DFT (r2SCAN) predicts that the (101̄0) surface of TiWP₂ [P3̄m1] has a surface energy σ of 1.63 J m⁻².
the RPA on a reaction (on r2SCAN's orbitals) predicts that ZrIr [Cmcm] has a RPA energy release (−ΔE) for the H₂ uptake reaction of 0.57 eV per molecule.
DFT (r2SCAN) predicts that the (010) surface of ordered Cd₀.₂Zn₀.₈S [Imm2] has a surface energy σ of 0.53 J m⁻².
DFT (r2SCAN) predicts that the (011) surface of Al₄SiC₄ [Pnma] has a surface energy σ of 1.90 J m⁻².
DFT (r2SCAN) predicts that Sr₄Bi₃ [I4̄3d] has a V/N of 37.6 Å3/atom. In experiments on it, the volume is 36.81 Å³/atom (diffraction).
DFT (r2SCAN) gives the (331) surface of half-Heusler ZrCoSb [F4̄3m] (ISPIN = 1) (remark: may be polar) a surface energy σ of 1.99 J m⁻².
the RPA on a reaction (on r2SCAN's orbitals) gives Na3AlH6 [P21/c] an energy cost of H₂ loss within the random-phase approximation (RPA) of 0.64 eV per molecule.
DFT-PBEsol gives Ti3Ir3Al2 [R3m] an elastic shear modulus of 104 GPa and an elastic modulus of 268 GPa.
DFT (r2SCAN) gives RhCu7 [Fm-3m] a formation energy from the elements of 0.00 eV per atom.
DFT (r2SCAN) gives rock-salt ScSb [Fm-3m] a mass per unit volume of 5.44 g/cc, a decomposition energy (negative if stable) of -209 meV atom⁻¹, an energy of cohesion of 4.41 eV per atom and a D(EF) of 0.14 per eV per atom. Experiment gives ScSb (Fm-3m) a cohesive energy of 774 kJ/mol, or 4.01 eV per atom (heats of formation).
AFQMC on cohesion (against r2SCAN+rVV10) gives Ga₂AlPSe₃ [Cm] a change in cohesive energy on going from DFT to auxiliary-field QMC of -0.06 eV per atom.
DFT (r2SCAN) predicts that pyrochlore Y2Hf2O7 [Fd-3m] has a net spin moment of 0.00 μ_B/atom.
r2SCAN0 predicts that low cristobalite (SiO₂) has a V/N of 14.4 Å3/atom. Measurements on it find a volume of 14.27 Å³/atom (diffraction).
hybrid DFT (HSE06) gives La2GdO3 [P-3m1] a calculated band-gap energy of 0.00 eV.
r2SCAN+rVV10 gives Sr(SH)I [P6₃mc] a mass per unit volume of 3.51 g/cc, a decomposition energy (negative if stable) of -3 meV atom⁻¹ and an energy of cohesion of 3.63 eV per atom.
DFT (r2SCAN) predicts that V₂Mn₃Ga [Cmmm] has a V/N of 13.7 Å3/atom.